First-principles data

Calculations on cubic boron phosphide (-3.6% [001] uniaxial strain, lateral dimensions fixed) with HSE06 hybrid DFT yield a theoretical direct band gap of 4.021 eV. Experimentally, BP (F-43m) has a smallest direct gap of 4.25 eV (film, photo- and electroreflectance).

Calculations on cubic Cs2O6RuSr [Fm-3m] with HSE06 hybrid DFT yield a theoretical direct band gap of 1.490 eV.